Simulation summary

Se2 Ta1 Te2 Ti1 (Pm) by MACE-MPA-0 (machine-learned potential) (remark: without LO-TO splitting) => highest zone-center phonon frequency 263 cm-1
P2 Se1 (I4$_1$/amd) by PBEsol => density of states within about 0.2 eV of the Fermi level 0.361 states/eV per atom
Ag3 Au2 In5 Sn2 (Cm) by revPBE (remark: doubtful: it includes the strain energy of another functional's geometry) => formation energy 0.04 eV/atom
face-centered cubic palladium, -1% biaxial strain in the (001) plane by PET-OMAD-S (machine-learned potential) => energy relative to the unstrained cell 0.789 meV/atom, mean in-plane stress, positive in tension -0.878 GPa
rhombohedral BiFeO3 (R3c), +2.25% biaxial strain in the (0001) plane, other dimensions held by r2SCAN => mean electron effective mass 4.44 m_e
bismuth thiobromide, 2D form, +0.75% biaxial strain in its plane by PBE => mean electron effective mass 0.14 m_e
Ni1 Pt1 Sn2 Zr2 (R3m) by MACE-MPA-0 (machine-learned potential) => volume 20.6 Å³/atom
monoclinic hafnium(IV) oxide (P2$_1$/c), at 9 GPa by PBEsol => volume 10.7 Å³/atom; vs observed: HfO2 (P21/c) at ambient pressure: volume 11.53 Å³/atom (diffraction)
CdMnSeTe (Cm) by r2SCAN => mean electron effective mass 0.17 m_e
Co1 Ni4 Si10 (R$\bar{3}$m), -3% uniaxial strain along [0001] by PBE => lattice constant a 3.861 Å, lattice constant c 45.50 Å, density 4.873 g/cm³, mean distance to the nearest neighbour 2.299 Å, shortest distance from Ni to its first shell of neighbours 2.296 Å, longest distance from Ni to its first shell of neighbours 2.363 Å
O6 Sn1 Sr2 Ti1 (I4/m), -1.5% biaxial strain in the (100) plane by PBEsol => energy relative to the unstrained cell 6.409 meV/atom, mean in-plane stress, positive in tension -5.340 GPa
Sb2 Se1 Te2 (R3m), -1% uniaxial strain along [11-20] by vdW-DF-cx => energy relative to the unstrained cell 0.406 meV/atom, uniaxial stress, positive in tension -0.519 GPa
Al9 Ir2 (P2$_1$/c) by PBE => density of states within about 0.4 eV of the Fermi level 0.225 states/eV per atom
TiSiC2 (Ima2) by rVV10 (remark: doubtful: it includes the strain energy of another functional's geometry) => formation energy -0.09 eV/atom
zirconium titanate (P$\bar{4}$m2), at 4 GPa by revTPSS => volume 10.4 Å³/atom
Ir1 Pb1 (Pm$\bar{3}$m) by PBEsol => volume 18.8 Å³/atom; vs observed: Ir1 Pb1 (P63/mmc): volume 19.21 Å³/atom (diffraction)